MACE-MPA-0 (machine-learned potential) predicts that SiGe$_7$ (Pmm2) (+1.5% shear, axes [100] and [010]) has an E$_{strain}$ of 0.491 meV/atom and a shear component of the stress tensor of 0.457 GPa.

MACE-MPA-0 (machine-learned potential) predicts that Al$_6$V$_3$Hf$_3$C$_{10}$ (P$\bar{3}$m1) ((0001) in-plane biaxial strain of -2.25%, no out-of-plane cell relaxation) has an E$_{strain}$ of 23.37 meV/atom and a mean in-plane stress σ$_∥$ (positive = tensile) of -15.62 GPa.

DFT-PBEsol gives Co$_3$Fe (P4/mmm) (biaxial ε$_∥$ = +2%, (001) plane) a lattice parameter along the a axis of 2.508 Å, a lattice parameter c of 6.843 Å, a ρ$_{calc}$ of 8.973 g/cc, a ⟨d$_{NN}$⟩ of 2.449 Å, a shortest bond length from Co to its first coordination sphere of 2.434 Å and a d$_{max}$ from Co to its first coordination shell of 2.508 Å.

rev-vdW-DF2 gives Pt$_5$S$_7$Se$_3$ (P3m1) (ordering with P3m1 symmetry, 20% of pairs unlike) a lattice parameter along the a axis of 3.641 Å, a lattice parameter c of 24.63 Å, a ρ$_{calc}$ of 8.438 g/cc and a ⟨d$_{NN}$⟩ of 2.443 Å.

DFT (LDA) predicts that MoSeTe (P$\bar{6}$m2) has an electron band mass of 0.46 m₀.

DFT-r2SCAN predicts that W$_2$Ta$_2$GeSi$_7$ (Imm2) has a V/N of 14 A^3/atom.

DFT (LDA) predicts that TiPdAlAs (Pmn21) has an average DOS within approximately ±0.2 eV of the Fermi level of 0.644 states/eV per atom.

PBE+U predicts that CoCsGeO$_4$ (Pna2$_1$) has a V/N of 19 A^3/atom.

PET-MAD-S 1.6 (machine-learned potential) predicts that AlLiPCl (P6$_3$mc) has a V/N of 23 A^3/atom.

DFT-PBEsol predicts that InGaN2 (P-4m2) (+1% biaxial strain in the (001) plane) has a lattice parameter along the a axis of 3.370 Å, a lattice parameter c of 4.725 Å, a ρ$_{calc}$ of 6.577 g/cc, a ⟨d$_{NN}$⟩ of 2.020 Å, a shortest bond length from N to its first coordination sphere of 1.980 Å and a d$_{max}$ from N to its first coordination shell of 2.143 Å.

PBE+D3 gives an isolated sheet of AuCl (in-plane ε$_{xx}$ = ε$_{yy}$ = -1%) an ionization energy of 5.7 eV.

AM05 gives CuRh$_4$Fe$_5$ (P4/m) (remark: doubtful: it includes the strain energy of another functional's geometry) an enthalpy of formation of 0.1 eV per atom.

DFT-r2SCAN predicts that B2 RuAl (Pm-3m) (at 2 GPa) has an average DOS within approximately ±0.2 eV of the Fermi level of 0.753 states/eV per atom, a ⟨v$_F$⟩ of 5.829 10⁵ m/s and a melting temperature T$_m$ of 2727 K. As measured, RuAl (Pm-3m) at ambient pressure has a melting point of 2306 K.

SevenNet-l3i5 (machine-learned potential) predicts that Sb4Al2P3As3 (P3m1) has a minimum optical phonon frequency ω$_{min}$ at the Γ point (imaginary modes negative) of -28.48 cm-1.

DFT (LDA) gives TlSbO$_3$ (R$\bar{3}$) (keeping the KSbO$_3$ lattice) a harmonic mean of the directional hole effective masses of 1.032 m₀.

r²SCAN+D3(BJ) gives PtHfSe$_4$ (C2/m) a shortest bond length from Pt to its first coordination sphere of 2.540 Å and a d$_{max}$ from Pt to its first coordination shell of 2.556 Å.